First-principles data

compound  space group  case  method  remark  result  experimental value
ordered Mg0.75Cd0.25Se0.5Te0.5  Pmmm, #47  -  PET-OMat-S (machine-learned potential)  -  formation energy -0.81 eV per atom  -
barium disilicide  P6/mmm, #191  -  PBE+D3(BJ)  -  elastic Debye temperature 258.2 K  BaSi2 (Pnma): Debye temperature = 260 K
tetragonal perovskite lead titanate  -  -  DFT (PBE)  -  volume 14.0 Å³ per atom  volume = 12.62 Å³/atom (298 K, diffraction)
ordered Hf0.75Zr0.25S2  P2/m, #10  -  PBE+D3(BJ)  -  hole mass (harmonic mean over directions) 0.642 m_e  -
ordered Mg0.2Zn0.8S  R3m, #160  -  DFT (PBE)  -  formation energy -0.92 eV per atom  -
Fe3PtPd2  P4/mmm, #123  -  DFT (PBE)  -  formation energy -0.12 eV per atom  -
Al2B2N3As  P3m1, #156  in the unit cell of Al2B2N3P  DFT (PBE)  -  computed band gap 0.00 eV  -
Zn2SSe  P3m1  +3% uniaxial strain along [11-20]  AM05  -  volume 21.2 Å³ per atom  -
rhombohedral barium titanate  -  -  DFT (PBE)  -  formation energy -3.10 eV per atom  BaTiO3 (P4mm): formation enthalpy = -3.4405 eV/atom (298 K)
Ga3P2Sb  P3m1, #156  in the unit cell of In3P2Sb  DFT (PBEsol)  -  bulk modulus 19 GPa  -
GeSe  -  sheet, -0.8% biaxial strain in its plane  HSE06@PBE  -  computed band gap 1.16 eV  -
KCuVN2  P-4m2, #115  +2% axial strain in the [110] direction  WC  -  density of states within about 0.2 eV of the Fermi level 0.374 states/eV per atom; spin polarisation near the Fermi level 60.62 %; largest spin moment on one atom 0.743 μB  -
lanthanum scandate  P-3m1, #164  -  mBJ  -  electron effective mass 1.96 electron masses  -
Pt2CoCu9  P4/mmm, #123  -  PW91  -  formation energy -0.03 eV per atom  -
RbAu3S2  C2/m  -  PET-MAD-S 1.6 (machine-learned potential)  -  formation energy -0.41 eV per atom  -
Cd3SSeTe  P3m1, #156  -  PET-MAD-S 1.6 (machine-learned potential)  -  shear modulus (Hill average) 15.51 GPa; Young's modulus (Hill average) 41.84 GPa; elastic constant C11 70.63 GPa; elastic constant C12 34.57 GPa; elastic constant C13 31.68 GPa; elastic constant C33 78.48 GPa  -
Nb7Pt6  R-3m  -  SevenNet-0 (machine-learned potential)  -  formation energy -0.44 eV per atom  -
TiNbRu4Al2  R-3m, #166  -  DFT-LDA  doubtful: it includes the strain energy of another functional's geometry  formation energy -0.69 eV per atom  -
Li4Y3GaSe8  R3m  -  DFT (PBE)  -  electron effective mass 0.35 electron masses  -
Na6Cl5I  Cmmm, #65  under biaxial strain of +1% in the (001) plane  DFT (PBE)  -  electron effective mass 0.37 electron masses  -
ordered PbHf0.5Ti0.5O3  Amm2, #38  -  AM05  doubtful  electron effective mass 1.03 electron masses  -
LiPdGa2  Pm-3m, #221  -  AM05  -  computed band gap 0.00 eV  -
cadmium sulfide  P63mc, #186  in the unit cell of CdSe  revPBE+D3(BJ)  -  bulk modulus 31 GPa  unstrained CdS (P63mc): bulk modulus = 61.5 GPa
Sn2Si3Ge5  Imm2  -1.5% uniaxial strain along [010]  DFT-LDA  -  computed smallest direct gap 0.390 eV  -